DFT results

monoclinic Y2MoO6 by DD-r2SCANH with spin-orbit coupling → energy by which the lowest direct gap exceeds the band gap with the DD-r2SCANH functional 0.01 eV
PbCu2O2 (C2/c, #15) by DFT-r2SCAN → theoretical band gap 0.85 eV; vs experiment: band gap = 1.7 eV (powder, optical measurement)
YCrOSe2 (C2/m, #12) by DFT-HSE06 → theoretical minimum direct band gap 1.16 eV
lithium zinc nitride (F-43m, #216) by evGW0 from r2SCAN → smallest direct gap from eigenvalue self-consistent GW0 2.18 eV; vs experiment: band gap = 1.91 eV (at an unstated temperature)
Ni2GaO4 (Fd-3m, #227) by a learned potential, on slabs that it relaxed and DFT didn't → average surface energy of the equilibrium crystal shape from slabs relaxed with a machine-learned potential rather than DFT 1.495 J/m^2, Wulff area fraction of the main facet family from slabs relaxed with a machine-learning potential but not with DFT 77 %, equilibrium crystal shape (ECS) flatness (slabs relaxed by ML potential, not DFT) 1, equilibrium crystal shape (ECS) elongation from MLFF-relaxed slabs without DFT relaxation 1, sphericity Ψ of the Wulff construction from slabs optimized with a machine-learned interatomic potential and not with DFT 0.93
tetragonal YOF (P4/nmm), N on O's site by r2SCAN, against HSE06's band edges → classical barrier for nonradiative carrier capture 1.43 eV, acceptor PL peak energy 2.88 eV
Pd3AgBe2 (P4/mmm) by DFT-r2SCAN → ΔE_f -0.46 eV per atom
perovskite strontium cerium oxide (0 1 0) by DFT-r2SCAN → specific surface energy 0.96 J/m^2
Gd(OH)2Cl (P21/m) by DFT-r2SCAN → volume per atom 12.1 Å³ per atom; vs experiment: volume = 12.16 Å³/atom (293 K, diffraction)
Bi15ScZr8O40 (P1, #1) by r2SCAN, without spin-orbit coupling, at 300 K → electron DOS mass 0.87 m_0, m*_DOS,h 1.43 m_0
D023 MnPd3 (I4/mmm), (114) surface by DFT-r2SCAN → E_ads(H) from r2SCAN -0.55 eV, E_ads(S) from r2SCAN -1.39 eV, r2SCAN-calculated ΔΔE_ads(H − S) 0.84 eV
SrAuIn (Pnma) by r2SCAN+rVV10 → G-modulus 22 GPa, Young's modulus 60 GPa
MnCo2Ga3 (P4/mmm, #123) by DFT-r2SCAN → crystallographic density D_x 8.52 g/cc, decomposition energy ΔE_d (compound minus competing phases) 51 meV atom⁻¹, cohesion energy 3.71 eV per atom, D(E_F) 0.45 per eV per atom
Mg2HgZn2Se5 (I-4m2), (001) surface by r2SCAN+rVV10 → ionization potential 6.15 eV
CuIn2PS2 (I-4m2, #119) by the study of doping limits (r2SCAN+rVV10, against HSE06's band edges) → n-type pinning energy below the CBM -0.295 eV, p-type doping limit above the VBM 0.44 eV
ordered LiGaTe0.5S1.5 (C2, #5) by DFT-HSE06 → theoretical band gap 3.55 eV